Simulation summary

Q: What does PBE give for HfVMo intermetallic (Imma)?
A: The G-modulus is 52 GPa and the tensile modulus is 143 GPa.

Q: What does r2SCAN+rVV10 give for PdTeS (Pc)?
A: The cell volume per atom is 23.1 A^3/atom.

In experiments on B2O3 (P3121), the volume is 9.05 Å³/atom (diffraction).
Task: estimate the r2SCAN+rVV10 result for B2O3 (Cc).
Answer: cell volume per atom 9.7 A^3/atom

Task: estimate the r²SCAN result for rhombohedral LaYOsIr3 (R-3m).
Answer: calculated VBM–CBM gap 0.00 eV

Q: What does r2SCAN+U give for Ba$_{2}$BiNiO$_{6}$ (barium bismuth nickel oxide) (R$\bar{3}$m)?
A: The magnetic moment is 0.00 Bohr magnetons per atom.

Q: What does r²SCAN give for KNa$_{2}$VO$_{4}$ (potassium sodium vanadium oxide) (Pmn2$_{1}$)?
A: The E$_{form}$ is -2.36 eV/atom.

Task: estimate the PBE result for FeCoSb$_{4}$ (iron cobalt antimonide) (C2/m).
Answer: magnetic moment 0.00 Bohr magnetons per atom

Task: estimate the r²SCAN result for LiVN$_{2}$ (lithium vanadium nitride) (P4/nmm).
Answer: crystal density 3.26 g/cc, crystal binding energy relative to isolated atoms 4.97 eV/atom and total DOS at the Fermi energy 0.008 per eV per atom

Task: estimate the r2SCAN+rVV10 result for CsPbF$_{3}$ (cesium lead fluoride) (R$\bar{3}$c).
Answer: E$_{form}$ -2.73 eV/atom

Task: estimate the HSE06 result for MgCN$_{2}$ (P6$_{3}$/mmc).
Answer: calculated min. direct gap 5.39 eV

Q: What does r2SCAN+U+rVV10 give for CrVTeBr3 (Pm)?
A: The calculated VBM–CBM gap is 0.62 eV.

Q: What does PBE force theorem, Monte Carlo give for Mn$_{2}$Au intermetallic (I4/mmm) (transition: Néel)?
A: The Néel temperature T_N from force-theorem exchange parameters is 1406 K.

When TlPF6 (phase not stated) is measured, the density is 4.6 g/cm³ (298 K).
Task: estimate the r²SCAN result for TlPF$_{6}$ (Fm$\bar{3}$m).
Answer: crystal density 3.33 g/cc, formation energy with respect to competing phases 44 meV/atom and crystal binding energy relative to isolated atoms 4.01 eV/atom

Experimentally, NaOH (P21/m) has a volume of 10.98 Å³/atom (diffraction).
Q: What does PBE give for NaOH (Cmc2$_{1}$)?
A: The cell volume per atom is 10.5 A^3/atom.

Q: What does r2SCAN+rVV10 give for CsPaS$_{3}$ (cesium protactinium sulfide) (P6$_{3}$/mmc)?
A: The crystal density is 4.96 g/cc, the formation energy with respect to competing phases is 12 meV/atom and the crystal binding energy relative to isolated atoms is 5.21 eV/atom.

Task: estimate the HSE06 result for Si$_{7}$B$_{6}$O$_{23}$ (Ima2).
Answer: calculated min. direct gap 7.84 eV and crystal density 1.19 g/cc

Q: What does r2SCAN+rVV10 give for Ti(N$_{3}$)Cl$_{3}$ (P$\bar{1}$)?
A: The calculated VBM–CBM gap is 2.57 eV.

Q: What does QSGW give for Tl4BrCl3 (Im-3m)?
A: The minimum vertical gap E$_{g}$,dir in qsGW is 4.06 eV.

Task: estimate the r2SCAN+U result for Co$_{2}$MnO$_{4}$ (cobalt manganese oxide) (Imma).
Answer: cell volume per atom 10.4 A^3/atom

Q: What does r2SCAN+rVV10 give for La2TeI2 (P-3m1)?
A: The magnetic moment is 0.00 Bohr magnetons per atom.

Q: What does HSE06 give for La$_{2}$HfO$_{4}$Cl$_{2}$ (I4/mmm)?
A: The calculated min. direct gap is 5.86 eV, the crystal density is 6.23 g/cc and the formation energy with respect to competing phases is 143 meV/atom.

Q: What does r²SCAN give for Ba$_{4}$TiP$_{4}$ (barium titanium phosphide) (P$\bar{4}$3n)?
A: The crystal density is 4.13 g/cc, the formation energy with respect to competing phases is -44 meV/atom and the crystal binding energy relative to isolated atoms is 4.25 eV/atom.

Q: What does r²SCAN give for CuSe$_{2}$O$_{5}$ (C2/c)?
A: The E$_{form}$ is -0.77 eV/atom.

Task: estimate the HSE06 result for CsSiI3 (R3m).
Answer: calculated min. direct gap 0.67 eV